DFT results

r2SCAN gives the spinel LiO4Ti2 (111) surface a work function of 2.95 eV.
r2SCAN predicts that the Pt6Si5 (001) surface (P21/m, monoclinic) has a surface energy per unit area of 1.56 J/m^2.
r²SCAN+U gives Al3VO6 (R3) a modulus of rigidity of 124 GPa and a Young's modulus E of 319 GPa.
HSE06 gives Ge2SSe (Pmc21, orthorhombic) a theoretical minimum vertical gap between the valence and conduction bands of 1.61 eV. Experiment gives Ge2SSe (alloy, Pnma) a smallest direct gap of 1.38 eV (polarised absorption and photoreflectance).
r2SCAN gives Mo6SiZn (Pm-3, cubic) a bulk modulus B of 252 GPa.
r²SCAN+U gives CdFe4MgO8 (F-43m, cubic) a net magnetic moment μ of 0.00 μ_B/atom.
r2SCAN predicts that CaGeNi (P4/nmm, tetragonal) has a net magnetic moment μ of 0.00 μ_B/atom.
r2SCAN predicts that Ir3Si (I4/mcm, tetragonal) has a modulus of rigidity of 121 GPa and a Young's modulus E of 324 GPa.